First-principles data

* Tb2Ti2O7 (Fd-3m): r²SCAN bulk modulus 207 GPa [measured: bulk modulus 206.3 GPa (single crystal, 300 K, resonant ultrasound spectroscopy)]
* delafossite CuRhO<sub>2</sub> (R-3m, #166): r²SCAN formation energy -0.80 eV per atom
* Ca2VO4 (Fd-3m): HSE calculated least direct gap 2.69 eV, density 3.52 g/cm³, energy above competing phases 123 meV/atom
* In<sub>2</sub>Sn<sub>3</sub>S<sub>7</sub> (P2<sub>1</sub>/m, #11): DD-r2SCANH with spin-orbit coupling excess of the least direct gap over the band gap by DD-r2SCANH 0.04 eV
* HfMoO<sub>4</sub> (I4<sub>1</sub>/amd, #141): r2SCAN+U net magnetic moment 0.33 μB per atom
* Co<sub>5</sub>O<sub>8</sub> (F-43m, #216): r²SCAN volume 9.7 Å³ per atom
* BaSn<sub>4</sub>O<sub>9</sub>(12-31) (P321, #150): r²SCAN (remark: may be polar) surface energy 0.96 J/m²
* Ag<sub>2</sub>CdSiTeS<sub>3</sub> (Cm, #8): B3LYP net magnetic moment 0.00 μB per atom
* Rb₂CuTaTe₄ (Fddd): r2SCAN, from the elastic constants longitudinal sound speed of a polycrystal 2.13 km/s, shear sound speed of a polycrystal 1.09 km/s, Debye temperature from the elastic constants 101 K
* Ho<sub>2</sub>Pt<sub>8</sub>B (Amm2, #38): r²SCAN formation energy -0.86 eV per atom
* Nd<sub>4</sub>Cu<sub>2</sub>O<sub>7</sub>(201) (C2/m, #12): r2SCAN+U (remark: may be polar) surface energy 1.23 J/m²
* beta-Ga2Se3 (Cc): HSE net magnetic moment 0.00 μB per atom
* SrZnH<sub>4</sub> (I4<sub>1</sub>/a, #88): r²SCAN formation energy -0.38 eV per atom
* Ag₂HgGeO₄ (Fmm2): r²SCAN width of the hyperbolic range of photon energy 0.00 eV, chroma C* 1, lightness L* 45, redness a* 1, yellowness b* -1, share of sunlight that a flat surface absorbs 84 %
* Li5ScO4 (Pbca): r²SCAN formation energy -2.42 eV per atom
* Sr4GaSn3 (Pmm2): r2SCAN, with independent particles film's extinction coefficient k at 193 nm 1.72, film's refractive index n at 193 nm 1.03